Simulation summary

NbAlCo (P63/mmc) / SevenNet-l3i5 (machine-learned potential) (remark: without LO-TO splitting) / highest zone-center phonon 309 cm-1
Zn₂PtO₄ (Cmmm) / PBE0-1/3 / calculated smallest direct gap 4.727 eV
PtGe₄ (P3₁21) / r2SCAN / formation energy -0.1 eV/atom
Ir₂Al₃ (I4/mmm) / PBEsol / reflectance at 589 nm 39.00 % / refractive index at 589 nm 3.419 / extinction coefficient at 589 nm 1.701 / refractive index at 193 nm 2.232 / extinction coefficient at 193 nm 2.308
HfZr₂Pt₄Bi₄ (Aem2) / PBEsol / formation energy -0.7 eV/atom
Sc3Rh2Ag3 (P-62m) / PBEsol / calculated band gap 0.0 eV
Sb4O2S2TeSe (P-1), P-1 order with 67% unlike pairs / r²SCAN+D3(BJ) / density 5.517 g/cm³ / mean distance to the nearest neighbour 2.332 Å / lattice constant a 6.104 Å / lattice constant b 8.188 Å / lattice constant c 10.85 Å
ordered Ga₀.₇₅Al₀.₂₅As₀.₇₅Sb₀.₂₅ (R3m), +2.4% isotropic strain within the (0001) plane / r2SCAN / energy relative to the unstrained cell 12.56 meV/atom / mean in-plane stress, positive in tension 3.372 GPa
C₁₄H₂₄Ge₂ (C2/m) / HSE06+D3 / mean distance from the Ge site to its 4 nearest neighbours 1.934 Å
AgSn₂Sb (R3̄m), P2/m configuration, 50% heteroatomic pairs / PET-MAD-S 1.6 (machine-learned potential) / volume 26 Å³/atom
Sr₂HgPBi (P2₁/m) / MACE-MPA-0 (machine-learned potential) / lowest optical phonon at the zone centre (negative if imaginary) 29.91 cm⁻¹
Pb₄CdSe₃Te₂ (R3̄m) / HSE06 / volume 30 Å³/atom
ZrNi2Cd3 (P6/mmm), on the lattice of ZrNi2Zn3 / SCAN / magnetic moment 0.0 μB/atom
Pt2ZnGe2 (P-3m1), at 6 GPa / r2SCAN / change in volume -3.849 %
SrB2O3F2 (P31m) / PBEsol / volume 10 Å³/atom
beta-Nb₂C, under 3 GPa / PBEsol / volume 14 Å³/atom
andalusite (Al₂SiO₅) / HSE06 / calculated smallest direct gap 6.859 eV [observed: band gap = 9.2 eV (andalusite, 300 K, normal-incidence specular reflectance)]
In3Al3Sb2As4 (P3m1) / AM05 / volume 28 Å³/atom
ScZr₄TiSi₄ (P4/m) / LDA / density of states within about 0.2 eV of the Fermi level 0.999 states/eV per atom
Al₂TiO₅ (Pnnm), +3% isotropic strain within the (010) plane / r2SCAN (remark: doubtful) / hole mass (harmonic mean over directions) 3.347 m_e
VPt₂SSe₅ (P3m1), magnetic moments reversed on every other (101̄0) plane / rVV10 / density of states within about 0.4 eV of the Fermi level 0.465 states/eV per atom / largest spin moment on one atom 1.309 μB / energy relative to the ferromagnetic start 61.13 meV per V atom
RhAu₈ (I4/mmm), uniaxial strain ∥ [001]: -3% / PET-OMat-S (machine-learned potential) / energy relative to the unstrained cell 1.030 meV/atom / uniaxial stress, positive in tension -0.578 GPa
Sr₂Pd₃CuBi₄ (P4̄m2), uniaxial strain ∥ [100]: -0.8% / r2SCAN / calculated band gap 0.0 eV
orthorhombic-I ZrO₂ (Pbca), under biaxial strain of +1.6% in the (001) plane, other dimensions fixed / evGW0@PBEsol / calculated smallest direct gap 5.539 eV [observed: unstrained ZrO2 (monoclinic, P21/c): smallest direct gap = 5.3 eV (electron energy loss spectroscopy)]